Crystal & Space group & Case & Functional & Remark & Result & experiment \\
\hline
calcite LuBO3 & R-3c & - & AM05 & - & electron effective mass m* 0.47 m0 & - \\
MnVP2Br2 & Pm & - & DFT-PBEsol & - & average volume per atom 17.6 Å3/atom & - \\
fluorite-type AuAl2 & - & - & DFT-r2SCAN & - & mean density of states in a window of roughly ±0.2 eV centred on E_F 0.294 states/eV per atom; average Fermi velocity 11.26 10⁵ m/s; G_VRH 45.53 GPa; Young's modulus (Voigt–Reuss–Hill average) 121.2 GPa; elastic stiffness constant C11 162.0 GPa; elastic stiffness constant C12 98.22 GPa & - \\
Sr2HfPbO6 & P4/mmm & - & MACE-MPA-0 (machine-learned potential) & - & lowest ω_opt(Γ) (< 0 if imaginary) -171.0 cm⁻¹ & - \\
IrSb3 & Im-3 & -2.4% axial strain in the [111] direction & DFT-PBEsol & - & average volume per atom 24.7 Å3/atom & unstrained IrSb3 (Im-3): volume 24.73 Å³/atom (diffraction) \\
TiSn2SiO8 & P3m1 & at 3 GPa & rigid-ion Morse (force field) & - & average volume per atom 23.5 Å3/atom & - \\
CuIn4 & I4/mmm & +1% axial strain in the [001] direction & PET-MAD-S 1.6 (machine-learned potential) & doubtful: it relaxed to a cell whose proportions differ from the given one's by over 8% & strain energy E_s 0.112 meV/atom; σ_uniaxial (tensile > 0) 0.206 GPa & - \\
PbMgCdSn2S5 & Fmm2 & I4mm chemical order, 40% hetero-pairs & DFT-PBE & - & mean density of states in a window of roughly ±0.4 eV centred on E_F 0.058 states/eV per atom & - \\
ordered TaSe1.5S0.5 & - & sheet & DFT-PBEsol & doubtful & mean density of states in a window of roughly ±0.2 eV centred on E_F 0.444 states/eV per atom & - \\
4H-ZnS & P63mc & under biaxial strain of -0.8% in the (0001) plane & Stillinger-Weber (force field) & - & strain energy E_s 0.887 meV/atom; average in-plane stress (tensile positive) -0.941 GPa & - \\
ZnAl6SiN8 & Pm & under biaxial strain of -0.75% in the (010) plane & HSE06@PBE & - & calculated band gap E_g 4.90 eV & - \\
Ti4WN5 & Immm & - & DFT-PBEsol & - & mean density of states in a window of roughly ±0.2 eV centred on E_F 0.438 states/eV per atom & - \\